- BaFeF4 (Cmc21, orthorhombic): r²SCAN+rVV10 G 24 GPa, Young's modulus 64 GPa
- NaBiTe2 (R-3m, rhombohedral): r²SCAN+rVV10 G 19 GPa, Young's modulus 48 GPa
- Ti4SiN2 (Cmcm, orthorhombic): DFT (r2SCAN) G 118 GPa, Young's modulus 298 GPa
- Nb4Ni3 (P6/mmm, hexagonal): DFT (r2SCAN) G 110 GPa, Young's modulus 279 GPa
- Au3Tl2Te2 (I213, cubic): r²SCAN+rVV10 G 9 GPa, Young's modulus 25 GPa
- FePO4·H2O (C2/c, monoclinic): r²SCAN+U G 45 GPa, Young's modulus 113 GPa
- Li4NiSi2O7 (Cc, monoclinic): r²SCAN+U G 43 GPa, Young's modulus 111 GPa
- AuInTe2 (Ibam): r²SCAN+rVV10 G 13 GPa, Young's modulus 34 GPa
- BaBe2Si2O7 (Pmn21, orthorhombic): DFT (r2SCAN) G 70 GPa, Young's modulus 168 GPa
- La4Pt3Ag (Pmm2, orthorhombic): DFT (r2SCAN) G 18 GPa, Young's modulus 51 GPa
- Sr3ZnAl4 (P63mc, hexagonal): DFT (r2SCAN) G 27 GPa, Young's modulus 67 GPa
- SnV2O6 (P-31m): DFT (r2SCAN) G 113 GPa, Young's modulus 291 GPa
- geikielite (MgTiO3) (R-3): r²SCAN+U G 96 GPa, Young's modulus 243 GPa
- WGe2 (P6222, hexagonal): DFT (r2SCAN) G 109 GPa, Young's modulus 274 GPa
- CuZn2AlTe4 (I-4, tetragonal): DFT (r2SCAN) G 26 GPa, Young's modulus 67 GPa
- Sc6As5Te (P63/mmc, hexagonal): DFT (r2SCAN) G 58 GPa, Young's modulus 143 GPa
- LiSbO3 (R-3): DFT (r2SCAN) G 27 GPa, Young's modulus 72 GPa
- Ba2ThSe4 (Pbam, orthorhombic): r²SCAN+rVV10 G 21 GPa, Young's modulus 54 GPa
- MgTi2O4 (Cc, monoclinic): r²SCAN+U G 76 GPa, Young's modulus 197 GPa
- wurtzite MgTe (P63mc, hexagonal): DFT (r2SCAN) G 13 GPa, Young's modulus 35 GPa
- YThN2 (P4/mmm, tetragonal): DFT (r2SCAN) G 103 GPa, Young's modulus 258 GPa
- Ti5Al3C (P63/mcm, hexagonal): DFT-PBEsol G 79 GPa, Young's modulus 193 GPa
- MgZnSi2As4 (I-4, tetragonal): DFT (r2SCAN) G 39 GPa, Young's modulus 98 GPa
- ScSe5 (Cmcm, orthorhombic): r²SCAN+D4 G 8 GPa, Young's modulus 22 GPa
- Ru3SnC (Pm-3m, cubic): DFT (r2SCAN) G 146 GPa, Young's modulus 370 GPa
- Ga2AlAsSe3 (Cm, monoclinic): DFT (r2SCAN) G 28 GPa, Young's modulus 69 GPa
- Mg2Fe3Al (R-3m, rhombohedral): DFT (r2SCAN) G 53 GPa, Young's modulus 133 GPa
- Zr4Rh2N (Fd-3m, cubic): DFT (r2SCAN) G 66 GPa, Young's modulus 176 GPa
- Sr3(BO3)As (P63/mmc, hexagonal): r²SCAN+rVV10 G 42 GPa, Young's modulus 103 GPa
- LiCaTa2O6F (Imma, orthorhombic): DFT (r2SCAN) G 95 GPa, Young's modulus 233 GPa
- BaY2Si2O7F2 (P-1): DFT (r2SCAN) G 54 GPa, Young's modulus 135 GPa
- epsilon-NbN: DFT (r2SCAN) G 76 GPa [lab value: NbN (hexagonal epsilon-NbN, P63/mmc): shear modulus = 200.5 GPa (ceramic, 300 K, ultrasonic interferometry)]